Calculated properties

vdW-DF-C09 gives cubic perovskite PbZrO3 an atomic volume of 14.3 Å³/atom. Measurements on PbZrO3 (Pbam) find a volume of 14.27 Å³/atom (100 K, diffraction).

optB88-vdW gives LaAgO2 [R-3m] an atomic volume of 19.9 Å³/atom.

PET-OMat-S (machine-learned potential) predicts that Mg4S2SeTe [Imma] (Imma order with 62% unlike pairs) has an atomic volume of 20.8 Å³/atom.

PBE+D3(BJ) gives InTe [R3m] an atomic volume of 34.7 Å³/atom. In the lab, InTe (Fm-3m) shows a volume of 29.22 Å³/atom (diffraction).

r2SCAN gives Ru11Rh [Amm2] (+2.4% biaxial strain in the (010) plane) an atomic volume of 14.0 Å³/atom.

MACE-MPA-0 (machine-learned potential) gives Zr2TiSiO8 [Cmm2] an atomic volume of 11.2 Å³/atom.

LDA predicts that ZrMoSe8 [P422] has an atomic volume of 21.8 Å³/atom.

PBEsol predicts that PtNiSi2 [Pmn2_1] (-1.2% uniaxial strain along [100]) has an atomic volume of 13.4 Å³/atom.

rev-vdW-DF2 gives PtPdSe4 [P2_1/c] (+3% biaxial strain in the (001) plane) an atomic volume of 21.3 Å³/atom.

SevenNet-l3i5 (machine-learned potential) gives Ba2HfZrO6 [Fm-3m] an atomic volume of 15.1 Å³/atom.

PET-OMat-S (machine-learned potential) predicts that NiCdIn8 [C222] has an atomic volume of 25.6 Å³/atom.

SevenNet-0 (machine-learned potential) predicts that Ba2ZrNbO6 [P4/mmm] has an atomic volume of 14.9 Å³/atom.

r2SCAN gives ScCdInO4 [R3m] an atomic volume of 13.7 Å³/atom.

Stillinger-Weber (force field) predicts that zinc-blende CdTe [F-43m] has an atomic volume of 34.0 Å³/atom. When it is measured, the volume is 34.01 Å³/atom (diffraction).

PBEsol predicts that ZrTi2N3 [I4/mmm] (+2% biaxial strain in the (001) plane) has an atomic volume of 10.6 Å³/atom.

MACE-MPA-0 (machine-learned potential) predicts that Ge3N4 [I-43d] has an atomic volume of 11.8 Å³/atom.